{"compound": "TeAsBr", "space_group": "P3m1, #156", "method": "BEEF-vdW", "calculated smallest valence-to-conduction band gap at the same k-point [eV]": 1.234}
{"compound": "As2SSe2", "space_group": "R-3m", "system": "+1.5% biaxial strain in the (0001) plane", "method": "vdW-DF-cx", "remark": "doubtful: the gap is so narrow that the bands may be crossed or inverted", "calculated smallest valence-to-conduction band gap at the same k-point [eV]": 0.084}
{"compound": "MgTe", "space_group": "P4/nmm, #129", "experimental value": "MgTe (F-43m): band gap = 3.5 eV (quoted in the Experimental column of Table 1)", "method": "M05-2X", "calculated smallest valence-to-conduction band gap at the same k-point [eV]": 4.783}
{"compound": "RbICl2", "space_group": "P63/mmc, #194", "method": "rMS-RPBEl", "calculated smallest valence-to-conduction band gap at the same k-point [eV]": 2.756}
{"compound": "Ba2AuO2F", "space_group": "R-3m", "system": "on the lattice of Ba2AgO2F", "method": "HSE06 hybrid DFT", "calculated smallest valence-to-conduction band gap at the same k-point [eV]": 3.773}
{"compound": "Mg2BeHgZn2Te6", "space_group": "C2, #5", "system": "+2.25% shear, axes [100] and [010]", "method": "HSE06 hybrid DFT", "calculated smallest valence-to-conduction band gap at the same k-point [eV]": 2.039}
{"compound": "SiO2", "space_group": "P6322", "experimental value": "SiO2 (P42/mnm): optical gap = 8.75 eV (single crystal, 290 K, optical absorption threshold)", "method": "TPSSh", "calculated smallest valence-to-conduction band gap at the same k-point [eV]": 6.895}
{"compound": "CdAt2", "space_group": "R-3m", "system": "at 0.5 GPa", "method": "DFT-LDA", "calculated smallest valence-to-conduction band gap at the same k-point [eV]": 1.308}
{"compound": "RbCaSbBr6", "space_group": "P312", "method": "HISS+SOC", "calculated smallest valence-to-conduction band gap at the same k-point [eV]": 3.830, "G_VRH [GPa]": 4.36, "E_VRH [GPa]": 11.55, "elastic constant C11 [GPa]": 23.00, "elastic constant C12 [GPa]": 13.24, "elastic constant C13 [GPa]": 7.58}
{"compound": "KAg2AlF6", "space_group": "Fm-3m", "method": "DFT (PBEsol)", "calculated smallest valence-to-conduction band gap at the same k-point [eV]": 2.619}
{"compound": "Ba3PtO4", "space_group": "I4/mmm", "system": "+1% biaxial strain in the (001) plane", "method": "r2SCAN meta-GGA", "calculated smallest valence-to-conduction band gap at the same k-point [eV]": 2.214}
{"compound": "SnHg2Zn2Te5", "space_group": "R3m, #160", "method": "PBE0-1/3", "calculated smallest valence-to-conduction band gap at the same k-point [eV]": 1.771}
{"compound": "ordered Mg0.5Zn0.5O", "space_group": "C2/m, #12", "system": "uniaxially strained by -3% along [010], zero transverse strain", "experimental value": "Mg0.5Zn0.5O (alloy, P63mc): band gap = 4.5 eV (film)", "method": "HSE06 hybrid DFT", "calculated smallest valence-to-conduction band gap at the same k-point [eV]": 4.476}
{"compound": "CdZn3S3Se", "space_group": "R3m, #160", "system": "fixed MgZn3S3Se cell", "method": "HSE06 hybrid DFT", "calculated smallest valence-to-conduction band gap at the same k-point [eV]": 2.464}
{"compound": "YSc2Ga2N5", "space_group": "R-3m, #166", "method": "DD-r2SCANH", "calculated smallest valence-to-conduction band gap at the same k-point [eV]": 2.793}
{"compound": "CsRbZnTe", "space_group": "F-43m, #216", "method": "HSE06 hybrid DFT", "calculated smallest valence-to-conduction band gap at the same k-point [eV]": 2.593}
{"compound": "GeO2", "space_group": "P1", "experimental value": "GeO2 (rutile, P42/mnm): band gap = 4.68 eV", "method": "HSE06 hybrid DFT", "calculated smallest valence-to-conduction band gap at the same k-point [eV]": 5.740}
{"compound": "MgCd2S2Se", "space_group": "I-4m2", "system": "+0.8% biaxial strain in the (001) plane", "method": "r2SCAN0", "calculated smallest valence-to-conduction band gap at the same k-point [eV]": 3.351}
{"compound": "Al4As3Bi", "space_group": "Amm2, #38", "system": "fixed Ga4As3Bi cell", "method": "HSE06 hybrid DFT", "calculated smallest valence-to-conduction band gap at the same k-point [eV]": 0.855}
{"compound": "ordered GaP0.2As0.8", "space_group": "R3m, #160", "experimental value": "GaP0.2As0.8 (alloy, F-43m): band gap = 1.65 eV (300 K, direct, electroreflectance)", "method": "HISS", "calculated smallest valence-to-conduction band gap at the same k-point [eV]": 1.956}
{"compound": "Au8OF6", "space_group": "R-3, #148", "method": "HSE06 hybrid DFT", "remark": "doubtful", "calculated smallest valence-to-conduction band gap at the same k-point [eV]": 1.270}
{"compound": "C2INO", "space_group": "P-1, #2", "method": "DFT-LDA", "calculated smallest valence-to-conduction band gap at the same k-point [eV]": 1.493}
{"compound": "ordered Sc0.75In0.25N", "space_group": "C2/m, #12", "method": "HSE06 hybrid DFT", "calculated smallest valence-to-conduction band gap at the same k-point [eV]": 2.429}
{"compound": "delafossite AgAlO2", "space_group": "R-3m", "method": "HSE06 hybrid DFT", "calculated smallest valence-to-conduction band gap at the same k-point [eV]": 4.200}
{"compound": "ordered CaS0.25Se0.75", "space_group": "P4/mmm, #123", "method": "DFT-LDA", "calculated smallest valence-to-conduction band gap at the same k-point [eV]": 1.769}
{"compound": "fluorite-type BaF2", "experimental value": "smallest direct gap = 11.0 eV (far-UV reflectance)", "method": "DFT-LDA", "calculated smallest valence-to-conduction band gap at the same k-point [eV]": 6.686}
{"compound": "SrCdAsI", "space_group": "R-3m, #166", "system": "-2% isotropic strain within the (0001) plane", "method": "CAM-B3LYP", "remark": "doubtful: the k-mesh, or the interpolation on it, may be too coarse", "calculated smallest valence-to-conduction band gap at the same k-point [eV]": 4.780}
{"compound": "Na2TiTeO6", "space_group": "R3", "method": "M05", "calculated smallest valence-to-conduction band gap at the same k-point [eV]": 5.550}
{"compound": "Ca2ScTaO6", "space_group": "P4/mmm, #123", "method": "HSE06 hybrid DFT", "calculated smallest valence-to-conduction band gap at the same k-point [eV]": 4.589}
{"compound": "Ga2BP3", "space_group": "P3m1", "system": "-2.25% biaxial strain in the (0001) plane", "method": "HSE06 hybrid DFT", "calculated smallest valence-to-conduction band gap at the same k-point [eV]": 1.923}
{"compound": "In3Ga2AlAs6", "space_group": "C222, #21", "method": "r2SCANh", "calculated smallest valence-to-conduction band gap at the same k-point [eV]": 1.036}
{"compound": "BaSrSi", "space_group": "Pnma", "method": "HSE06 hybrid DFT", "calculated smallest valence-to-conduction band gap at the same k-point [eV]": 0.384}